Calculated properties

crystal  symmetry  case  method  remark  result  measured
SnZnO2  #6  -  DFT (PBEsol)  -  lowest optical phonon at the zone centre (negative if imaginary) 106.4 cm⁻¹  -
AsSbS3  -  sheet  rSCAN  doubtful  electron affinity 5.0 eV  -
AgAlGe2O6  R-3  -  DFT (PBEsol)  -  electron effective mass 0.36 electron masses  -
AgInAu4  #146  +2% biaxial strain in the (0001) plane  DFT (PBEsol)  -  lattice constant a 5.145 Å; lattice constant c 14.08 Å; density 15.60 g/cm³; mean distance to the nearest neighbour 2.898 Å; shortest distance from In to its first shell of neighbours 2.901 Å; longest distance from In to its first shell of neighbours 2.970 Å  -
SnSi3  R3m  -1.5% biaxial strain in the (0001) plane  GFN1-xTB (tight binding)  -  energy relative to the unstrained cell 4.752 meV/atom; mean in-plane stress, positive in tension -2.078 GPa  -
titanium dioxide(B)  #12  +2.4% biaxial strain in the (010) plane, other dimensions held  optB88-vdW  -  energy relative to the unstrained cell 17.39 meV/atom; mean in-plane stress, positive in tension 8.998 GPa  -
MnZnNa2O4  #187  -  DFT (PBE)  -  magnetic moment 0.4 μB per atom  -
Pb6CdSe7  R-3m  -  MACE-MPA-0 (machine-learned potential)  -  volume 29 Å³ per atom  -
Y2OTe2  #187  -  hybrid DFT (HSE06)  -  calculated band gap 1.2 eV  -
GaIn3P2As2  #8  -1% uniaxial strain along [010]  DFT (r2SCAN)  -  volume 25 Å³ per atom  -
half-Heusler BiNiSc  -  -  DFT (r2SCAN)  -  density 8.647 g/cm³; mean distance to the nearest neighbour 2.692 Å; lattice constant a 6.216 Å; mean distance from the Bi site to its 4 nearest neighbours 2.692 Å  a = 6.182 Å (powder XRD)
BaSrTi2O6  R3m  +2% biaxial strain in the (0001) plane  PBEsol+SOC  -  volume 13 Å³ per atom  -
CdCl2  P-4m2  -  PBEsol+D3(BJ)  doubtful: it includes the strain energy of another functional's geometry  formation energy -1.1 eV per atom  CdCl2 (R-3m): formation enthalpy -1.35 eV/atom (298 K, thermochemical tables)
GaAlP2  #216  -  DFT (PBE)  -  volume 21 Å³ per atom  -
Fe2STe  -  sheet, +2.4% uniaxial strain in its plane, at right angles to a shortest lattice vector  BLYP  doubtful  energy relative to the unstrained cell 17.71 meV/atom; uniaxial stress, positive in tension 2.524 N/m  -
RuZrN2  #166  +1.2% shear strain between [0001] and [1-100]  DFT (PBEsol)  -  energy relative to the unstrained cell 1.006 meV/atom; shear stress 2.589 GPa  -